DFT (PBE) run on GaSc3N4 (Cmmm) finished: mean atomic volume = 11.1 Å^3/atom
rVV10 run on GeTe (Pnma) finished: mean atomic volume = 29.1 Å^3/atom; vs experiment: GeTe (Fm-3m): volume = 27.16 Å³/atom (diffraction)
DFT (PBE) run on Si-XII finished: mean atomic volume = 18.3 Å^3/atom; vs experiment: Si (Fd-3m): volume = 20.02 Å³/atom (300 K, diffraction)
AM05 run on MoSiC2 (P-4m2) finished: mean atomic volume = 11.6 Å^3/atom
DFT (PBEsol) run on lithium tantalum niobium oxide Li2TaNbO6 (R3), +0.75% (11-20) biaxial strain finished: mean atomic volume = 10.6 Å^3/atom
GFN1-xTB (tight binding) run on AlGaAsP (Cm), ε_[100] = +3%, uniaxial finished: mean atomic volume = 22.6 Å^3/atom
PET-OMAD-S (machine-learned potential) run on TiO2 (Fd-3m) finished: mean atomic volume = 24.1 Å^3/atom; vs experiment: TiO2 (P42/mnm): volume = 10.39 Å³/atom (diffraction)
PET-OMat-S+D3(BJ) (machine-learned potential) run on magnesium cadmium tin oxide MgCdSn2O6 (Cm), ε_[100] = -1%, uniaxial finished: mean atomic volume = 13.1 Å^3/atom
SevenNet-0 (machine-learned potential) run on copper indium fluoride CuInF4 (R-3m) finished: mean atomic volume = 12.8 Å^3/atom
SevenNet-0+D3(BJ) (machine-learned potential) run on Ga2GeSiO7 (Cm) finished: mean atomic volume = 11.0 Å^3/atom
DFT (PBE) run on Ir3HgN (Pm-3m) finished: mean atomic volume = 14.4 Å^3/atom
DFT (PBE) run on Pb7C3Ge4 (R3m) finished: mean atomic volume = 27.1 Å^3/atom
MACE-MPA-0 (machine-learned potential) run on titanium ruthenium oxide TiRu3O8 (C2/m), ε_[001] = -3%, uniaxial finished: mean atomic volume = 10.8 Å^3/atom
DFT (PBE) run on sodium indium sulfide Na2In2S3 (C2/m), +0.8% (010) biaxial strain finished: mean atomic volume = 25.8 Å^3/atom
SevenNet-0 (machine-learned potential) run on MgCuZn (Imma), +3% uniaxial strain along [100] finished: mean atomic volume = 15.5 Å^3/atom
PET-OMAD-S (machine-learned potential) run on Ta3VW2N6 (Pmm2), -1.5% biaxial strain in the (001) plane finished: mean atomic volume = 9.9 Å^3/atom